Computed values

InSn2I5 in I4/mcm; r2SCAN meta-GGA; density 5.27 g/cm³; energy above competing phases 29 meV/atom; cohesive energy 2.41 eV/atom
BaCaNI in R-3m; r2SCAN+rVV10 with independent particles and HSE06's gap, where absorption reaches 1 per μm (remark: 0.56 eV above the gap); photon energy at which absorption reaches 1 per μm 2.78 eV
Li2BaS2 in I4/mmm; r2SCAN+rVV10; density 3.57 g/cm³; energy above competing phases 14 meV/atom; cohesive energy 4.20 eV/atom
AgScSe2 in P63mc; r2SCAN+rVV10; calculated least direct gap 1.75 eV
SrNi12B6 in R-3m; a learned potential, at 300 K with vibrations, on a structure that the potential relaxed and DFT didn't; volume at 300 K with vibrations by a learned potential 10.30 Å³ per atom; vs expt.: volume 10.42 Å³/atom (diffraction)
Rb4Na2Zn2O5 in C2/m; r2SCAN+rVV10; net magnetic moment 0.00 μB/atom
KAg3O2 in Fd-3m; r2SCAN meta-GGA; net magnetic moment 0.00 μB/atom
ThAg2 in P6/mmm; r2SCAN meta-GGA; calculated band gap 0.00 eV
K4SeS in P4/mmm; r2SCAN meta-GGA; formation energy -1.28 eV/atom
Bi2CdTe4 in R-3m; HSE06 hybrid DFT; calculated least direct gap 0.79 eV
WMo2S6 in Cm; HSE06 hybrid DFT; calculated least direct gap 1.39 eV
AgScS2 in C2221; r2SCAN+rVV10; lowest optical vibration at Γ 26 cm⁻¹; highest vibration at Γ, with the longitudinal shift 381 cm⁻¹
TlAg5CdSe4 in Cm; r2SCAN meta-GGA; electronic permittivity 11.49
YSeI in Pmmn; r2SCAN+rVV10; density 4.65 g/cm³; energy above competing phases -10 meV/atom; cohesive energy 4.78 eV/atom
AlTaO4 in I41md, temperature: 300; Boltzmann equation in PET-MAD, on a structure that the potential relaxed and DFT didn't; share of the lattice thermal conductivity that is tunnelling between modes at 300 K by the Boltzmann equation in a learned potential 5 %; share of the heat-carrying phonons' scattering that is by four-phonon collisions at 300 K by the Boltzmann equation in a learned potential 5 %; free path beyond which half of the heat is carried at 300 K by the Boltzmann equation in a learned potential 26.1 nm
MoO2 in I41/amd; r2SCAN meta-GGA; net magnetic moment 0.00 μB/atom
NbBr5 in C2/m; HSE06 hybrid DFT; calculated least direct gap 2.46 eV
GaTeCl in P63mc; HSE06 hybrid DFT; calculated band gap 2.49 eV
SrPd2Al2 in I4/mmm; isotropic Eliashberg theory in PBEsol; superconducting temperature by isotropic Eliashberg theory 0.5 K
CaSi2H4I2 in C2/m; rev-vdW-DF2; volume 21.4 Å³/atom
NaZnNb3O9 in Cc; HSE06 hybrid DFT; calculated band gap 3.84 eV
ScMgSn in I4/mmm; r2SCAN meta-GGA; volume 22.9 Å³/atom
RbW4S8 in P-1, wavelength: 633, thickness: 10; r2SCAN+rVV10; least plasma energy over polarisations 0.09 eV; ratio of the second-greatest to the greatest of the three principal plasma energies 0.14; width of the clear window above the lowest plasmon 0.00 eV; reflectance at 633 nm 23 %; plasmonic quality −ε1/ε2 at 633 nm 0.00; lightness L* 58
ZrTc in Pm-3m; DFT (PBEsol); phonon-limited resistivity at 300 K 7.2 μΩ cm